Calculated properties

r2SCAN+D3(BJ) run on romarchite (SnO), two-dimensional (2D) nanosheet, layer count 1 (remark: doubtful: it includes the strain energy of another functional's geometry) finished: formation energy per atom = -1.36 eV atom⁻¹
GGA-PBE run on VSc6Te2 (P-62m, #189) (remark: doubtful: it includes the strain energy of another functional's geometry) finished: formation energy per atom = -0.54 eV atom⁻¹
RPBE run on SnSiO4 (Pc, #7) (remark: doubtful: it includes the strain energy of another functional's geometry) finished: formation energy per atom = -1.85 eV atom⁻¹
GGA-PBEsol run on tetragonal InTlSe2 finished: formation energy per atom = -0.49 eV atom⁻¹
GGA-PBEsol run on LuInTa2O8 (P2) finished: formation energy per atom = -2.84 eV atom⁻¹
PBE+D3(BJ) run on Bi4Se3S2Te (Cm) finished: formation energy per atom = -0.36 eV atom⁻¹
GGA-PBE run on Ti2SnSr3O9 (Cmmm, #65) (remark: doubtful: it includes the strain energy of another functional's geometry) finished: formation energy per atom = -2.80 eV atom⁻¹
GGA-PBEsol run on InSc4N5 (I4/mmm, #139) finished: formation energy per atom = -1.62 eV atom⁻¹
GGA-PBE run on SnNi3 (P63/mmc, #194) (remark: doubtful: it includes the strain energy of another functional's geometry) finished: formation energy per atom = -0.15 eV atom⁻¹; vs expt.: formation enthalpy -97.3 kJ/mol, or -0.252 eV/atom (298 K)
r2SCAN meta-GGA run on AlBSb2 (R3m, #160) finished: formation energy per atom = 0.25 eV atom⁻¹
r2SCAN meta-GGA run on Mo4S5Se3 (Pm, #6) (remark: doubtful: it includes the strain energy of another functional's geometry) finished: formation energy per atom = -0.87 eV atom⁻¹
GGA-PBEsol run on orthorhombic PbCsBr3 finished: formation energy per atom = -1.44 eV atom⁻¹
r2SCAN+rVV10 run on Ni2PtPdCo2Fe2 (R3m, #160) (remark: doubtful: it includes the strain energy of another functional's geometry) finished: formation energy per atom = 0.04 eV atom⁻¹
r2SCAN+rVV10 run on MgPbO2 (P4mm) finished: formation energy per atom = -1.94 eV atom⁻¹
r2SCAN meta-GGA run on Zn3Al2S6 (R3) finished: formation energy per atom = -1.11 eV atom⁻¹
rev-vdW-DF2 run on W3Ge2Si4 (Fmm2, #42) (remark: doubtful: it includes the strain energy of another functional's geometry) finished: formation energy per atom = -0.16 eV atom⁻¹
RPBE run on Pd2Se3S (P21, #4) (remark: doubtful: it includes the strain energy of another functional's geometry) finished: formation energy per atom = -0.18 eV atom⁻¹
GGA-PBEsol run on Ga3Ir (P42/mnm, #136) finished: formation energy per atom = -0.35 eV atom⁻¹; vs expt.: formation enthalpy -165 kJ/mol (298 K, direct synthesis calorimetry)
GGA-PBE run on WMoTe4, sheet finished: formation energy per atom = -0.13 eV atom⁻¹
r2SCAN meta-GGA run on PbSn2GeSi4O16 (Cm, #8) finished: formation energy per atom = -2.13 eV atom⁻¹
rev-vdW-DF2 run on ZrHfSeS5 (Pm, #6) (remark: doubtful: it includes the strain energy of another functional's geometry) finished: formation energy per atom = -1.35 eV atom⁻¹
GGA-PBE run on GaInSe2 (R3m, #160), two-dimensional (2D) nanosheet, layer count 1 (remark: doubtful: it includes the strain energy of another functional's geometry) finished: formation energy per atom = -0.54 eV atom⁻¹
GGA-PBE run on Zr3TeS2 (R32, #155) finished: formation energy per atom = -1.28 eV atom⁻¹
MACE-MPA-0 (machine-learned potential) run on K2NO8I (I-4m2, #119) finished: formation energy per atom = -0.66 eV atom⁻¹
GGA-PBE run on Ge2SbAsTe5 (P3m1, #156) (remark: doubtful: it includes the strain energy of another functional's geometry) finished: formation energy per atom = -0.07 eV atom⁻¹
revPBE run on Si3Ge3N8 (R-3m, #166) (remark: doubtful: it includes the strain energy of another functional's geometry) finished: formation energy per atom = -0.19 eV atom⁻¹
SevenNet-l3i5 (machine-learned potential) run on Ni2GeSi (Pmm2, #25) finished: formation energy per atom = -0.31 eV atom⁻¹
SevenNet-l3i5 (machine-learned potential) run on NiCoHfSi2 (C2/m, #12) finished: formation energy per atom = -0.78 eV atom⁻¹
optB88-vdW run on Zn4Se2STe (Pm, #6) finished: formation energy per atom = -0.61 eV atom⁻¹
r2SCAN meta-GGA run on Sn5ZnO6 (Pm) (remark: doubtful: it includes the strain energy of another functional's geometry) finished: formation energy per atom = -1.36 eV atom⁻¹
GGA-PBEsol run on Sc2GaInO6 (Cm, #8) (remark: doubtful: it includes the strain energy of another functional's geometry) finished: formation energy per atom = -2.62 eV atom⁻¹
SevenNet-l3i5+D3(BJ) (machine-learned potential) run on ZrSi3O8 (Cmmm) finished: formation energy per atom = -2.70 eV atom⁻¹